First-principles data

diamond-cubic germanium | PBE | Poisson's ratio (Hill average) 0.181 | longitudinal speed of sound in a polycrystal 4.772 km/s | transverse speed of sound in a polycrystal 2.979 km/s | elastic Debye temperature 335.7 K [experiment: Poisson's ratio = 0.28, longitudinal speed of sound = 5.41 km/s, transverse speed of sound = 3.2 km/s (cubic), Debye temperature = 360 K (3-layer polytype, calorimetric, fitted where Cm = half of 3R)]
Sr3ZrTiRuO9 (space group P3m1) | r2SCAN | Poisson's ratio (Hill average) 0.276 | longitudinal speed of sound in a polycrystal 7.398 km/s | transverse speed of sound in a polycrystal 4.114 km/s | elastic Debye temperature 584.6 K
Li (space group Fm-3m) | PBEsol | Poisson's ratio (Hill average) 0.316 [experiment: Li (Im-3m): Poisson's ratio = 0.346 (Voigt-Reuss-Hill average of measured elastic constants)]
Al (aluminium) (space group Fm-3m) | r2SCAN | Poisson's ratio (Hill average) 0.311 | longitudinal speed of sound in a polycrystal 7.194 km/s | transverse speed of sound in a polycrystal 3.770 km/s | elastic Debye temperature 499.4 K [experiment: Poisson's ratio = 0.34 (bulk), longitudinal speed of sound = 6.32 km/s (acoustic wave velocities), transverse speed of sound = 3040 m/s (298 K, rolled), Debye temperature = 428 K (referred to 0 K)]